First-principles data

At the HSE06 hybrid DFT level, Ti4C3 in Cmmm, no. 65 (remark: doubtful: it includes the strain energy of another functional's geometry) shows a ΔHf of -1.0 eV per atom. According to DFT-LDA, CuMn2SnO6 in R3, no. 146 (remark: doubtful: it includes the strain energy of another functional's geometry) has a ΔHf of -1.6 eV per atom. According to r2SCAN meta-GGA, Sn2Ge2S2TeSe in Pm, no. 6 (remark: doubtful: it includes the strain energy of another functional's geometry) has a ΔHf of -0.3 eV per atom. When Ag2CdSnS4 (phase not stated) is measured, the formation enthalpy is -383.3 kJ/mol (298 K). At the DFT-LDA level, stannite Ag2CdSnS4 (remark: doubtful: it includes the strain energy of another functional's geometry) shows a ΔHf of -0.4 eV per atom. At the MS2 level, AuIn5S4Se4 in P-42m, no. 111 (remark: doubtful: it includes the strain energy of another functional's geometry) shows a ΔHf of -0.5 eV per atom. At the r²SCAN+rVV10 level, ZrRuFeGe in F-43m, no. 216 shows a ΔHf of -0.4 eV per atom. According to GAM, In5Al3P5As3 in P3m1 has a ΔHf of 0.0 eV per atom. According to r²SCAN+D3(BJ)-ATM, Mg2VI6 in P-31m, no. 162 has a ΔHf of -1.3 eV per atom. According to PET-MAD-S 1.6 (machine-learned potential), ordered InSe0.5S0.5 in Pmn21, no. 31 has a ΔHf of -0.7 eV per atom. At the RPA@r²SCAN level, TiTaMoAl in F-43m, no. 216 shows a ΔHf of -0.2 eV per atom. At the HSE06 hybrid DFT level, Sn2MnTe4 in C2/m, no. 12 (remark: doubtful: it relaxed to a cell whose proportions differ from the given one's by over 8%) shows a ΔHf of -0.3 eV per atom. According to DFT-LDA, ordered GaP0.5As0.5 in Cm, no. 8 has a ΔHf of -0.4 eV per atom. Experiment gives Zn2TiO4 (alloy, Fd-3m) a formation enthalpy of -1652 kJ/mol (298.15 K, critical compilation of thermochemical measurements). According to r2SCAN meta-GGA, Zn2TiO4 in C2/m, no. 12 has a ΔHf of -2.3 eV per atom. According to rev-vdW-DF2, AuS2Br in C2221 has a ΔHf of -0.2 eV per atom. According to DFT (PBEsol), RuCu2Al in Pmmm, no. 47 has a ΔHf of -0.2 eV per atom. Experiment gives LaSb2 (Cmce) a formation enthalpy of -276 kJ/mol (300 K, direct-reaction isoperibol calorimetry). According to SevenNet-0 (machine-learned potential), LaSb2 in P21/c (remark: doubtful) has a ΔHf of -0.9 eV per atom. At the r2SCAN meta-GGA level, ZrGe in Fm-3m, no. 225 shows a ΔHf of -0.9 eV per atom. According to PBEsol+D3(BJ), Ga5AlP4Sb2 in Pmm2, no. 25 (remark: doubtful: it includes the strain energy of another functional's geometry) has a ΔHf of -0.2 eV per atom. According to DFT-LDA, Li2MgIn in Fm-3m, no. 225 has a ΔHf of -0.3 eV per atom. At the PET-OMAD-S (machine-learned potential) level, BaSrAsBr in R3m, no. 160 shows a ΔHf of -1.6 eV per atom. According to DFT (PBEsol), CsCaN3O6 in R3, no. 146 has a ΔHf of -1.1 eV per atom. At the DFT-LDA level, BaAsPN4 in Cc, no. 9 (remark: doubtful: it includes the strain energy of another functional's geometry) shows a ΔHf of -0.6 eV per atom. According to DFT-LDA, Ti3Pt3Pb2Si in P3m1 (remark: doubtful: it includes the strain energy of another functional's geometry) has a ΔHf of -0.6 eV per atom. At the HSE06 hybrid DFT level, Ag2CdPbTe4 in I-42m, no. 121 shows a ΔHf of -0.3 eV per atom. At the MACE-MPA-0 (machine-learned potential) level, Ca8N2Bi2TeSe in Amm2, no. 38 shows a ΔHf of -1.2 eV per atom. At the r²SCAN+D3(BJ)-ATM level, V3S5Se in P3m1, no. 156 shows a ΔHf of -1.1 eV per atom. At the BEEF-vdW level, Sc3S4 in I4/mmm, no. 139 shows a ΔHf of -2.0 eV per atom. At the PBEsol+D3(BJ) level, GaB2N2P in I-4m2 (remark: doubtful: it includes the strain energy of another functional's geometry) shows a ΔHf of -0.4 eV per atom. According to DFT-LDA, CsGaPH in P3m1, no. 156 has a ΔHf of -0.4 eV per atom. According to DFT-LDA, NaPH2 in Imm2, no. 44 (remark: doubtful: it includes the strain energy of another functional's geometry) has a ΔHf of -0.2 eV per atom. According to rVV10, ordered Sn2Se1.5S1.5 in P2/m, no. 10 has a ΔHf of -0.4 eV per atom. At the OFR2 level, PtGaGe in F-43m, no. 216 shows a ΔHf of -0.5 eV per atom.